Simulation summary

compound	symmetry	method	calculated minimum direct energy gap [eV]	calculated energy gap including spin-orbit interaction [eV]	measured
clinopyroxene magnesium metagermanate	C2/c, #15	HSE	4.67	4.53	MgGeO3 (Pbca): optical gap = 5.68 eV (polycrystal, 295 K, diffuse reflectance)